Simulation summary

ScHf₂NbO₈ (I-4m2)
functional: HSE
E_form: -3.2 eV/atom

BaPrAlO₄ (I4mm)
functional: r²SCAN
remark: doubtful: the cell isn't fully relaxed
average volume per atom: 13 A^3/atom

Nb3CrAl2B2 (P3m1)
functional: r²SCAN
average volume per atom: 14 A^3/atom

SrIn₂O₄ (C2/m)
functional: DFT-LDA
electron effective mass: 0.21 m_e

AgInTe2 (Pmc21)
functional: B1WC
remark: doubtful: it includes the strain energy of another functional's geometry
energy difference ΔE with respect to the Pna21 ordered configuration: 3.818 meV atom⁻¹

BaLuAgS₃ (Cmcm), -1% biaxial strain parallel to (001)
functional: HSE
calculated smallest valence-to-conduction band gap at the same k-point: 2.784 eV

Sn₃Pt₂Se₁₀ (P-3m1), +2% biaxial strain parallel to (0001)
functional: r2SCAN+D3(BJ)
a-axis length: 3.861 Å
c: 28.26 Å
D_calc: 6.993 g/cm3
average nearest-neighbour interatomic distance: 2.651 Å
shortest Sn–neighbor distance in the first coordination shell: 2.720 Å
maximum first-shell bond length around tin: 2.728 Å

SnPbAs₂ (R3m), applied [11-20]–[1-100] shear of +3.6%
functional: HSE12
density of electronic states g(E) within roughly 0.2 eV on either side of the Fermi level: 0.355 states/eV per atom
Fermi velocity averaged over the Fermi surface: 8.736 10⁵ m/s

CdBeSSe (R3m)
functional: r²SCAN
electron effective mass: 0.21 m_e

ordered Ta₀.₅Nb₀.₅ (Pmm2)
functional: GGA-PBEsol
density of electronic states g(E) within roughly 0.2 eV on either side of the Fermi level: 1.418 states/eV per atom
modulus of rigidity (Hill average): 55.20 GPa
VRH-averaged elastic modulus E: 151.3 GPa
VRH Poisson's ratio: 0.371
v_L (polycrystal): 4.560 km s⁻¹
speed of sound (shear waves, polycrystal): 2.067 km s⁻¹

tetrataenite (FeNi), uniaxial strain ε = +1.2% along [001]
functional: PET-OMat-S (machine-learned potential)
average volume per atom: 11 A^3/atom
measured: unstrained FeNi (P4/mmm): volume = 11.49 Å³/atom (diffraction)

In3GaAl2As6 (Cm), -1.2% biaxial strain in the (001) plane
functional: GGA-PBEsol
average volume per atom: 25 A^3/atom

KScC2O6 (R-3), on the lattice of KTlC2O6
functional: HSE
calculated smallest valence-to-conduction band gap at the same k-point: 5.935 eV
median optical excitation energy: 12.61 eV

ZrCo5 (F-43m), -2.4% uniaxial strain along [111]
functional: EAM (force field)
E(ε) − E(0): 4.802 meV atom⁻¹
tension-positive uniaxial stress: -5.116 GPa

Pt₅Al (Cmmm)
functional: EAM (force field)
softest optical mode frequency at q = 0 (negative if unstable): 85.25 1/cm

BAl₃SbAs₃ (P3m1)
functional: PET-OMat-S (machine-learned potential)
compression modulus: 67 GPa

LiSbO₃ (R-3c)
functional: HSE
calculated energy gap: 3.9 eV

Y₃Co₇Pt₂ (R-3m)
functional: DFT-LDA
density of electronic states g(E) within roughly 0.4 eV on either side of the Fermi level: 1.314 states/eV per atom
electron spin polarization in an energy window around E_F: -44.99 %
largest atomic spin magnetic moment: 1.120 μB

C₁₆H₁₅ (P-1)
functional: SevenNet-l3i5+D3(BJ) (machine-learned potential)
remark: without LO-TO splitting
highest optical phonon frequency at Γ: 3135 1/cm

CoMn3 (P4/nmm)
functional: GGA-PBEsol
remark: doubtful
softest optical mode frequency at q = 0 (negative if unstable): 103.2 1/cm

SnBr2 (Pnma), +3% uniaxial strain along [001], other dimensions held
functional: DFT-LDA
calculated energy gap: 2.3 eV
measured: unstrained SnBr2 (Pnma): band gap = 3.4 eV (powder, 300 K, diffuse reflectance)

ordered Hf₀.₁₂₅Ti₀.₈₇₅O₂ (P1), uniaxial strain ε = +2% along [001]
functional: HSEsol
calculated smallest valence-to-conduction band gap at the same k-point: 3.881 eV

Mg₂ScPd₉ (R-3m)
functional: r²SCAN
average volume per atom: 17 A^3/atom

Ca2H3Br (P-3m1), +0.8% uniaxial strain along [0001]
functional: DSH
calculated smallest valence-to-conduction band gap at the same k-point: 3.495 eV